Computed values

MgLa2Al(110) slab (P4/mmm), 8.0 Å thick film by DFT-PBEsol => surface energy 0.92 J/m²
strontium disulfide (SrS2) (C2/c), (010) facet, 11.2 Å thick film by DFT-HSE06 => calculated band gap 2.33 eV [measured: SrS2 (C2/c): band gap = 2.47 eV (nanostructure, diffuse reflectance)]
Mg2ScPd2 (P-3m1) by PET-OMAD-S (machine-learned potential) => energy of formation -0.61 eV per atom
BaMgZn2Ga2 (P-3m1), (11-20) surface, 4.4 Å film by DFT-r2SCAN => surface energy 0.74 J/m²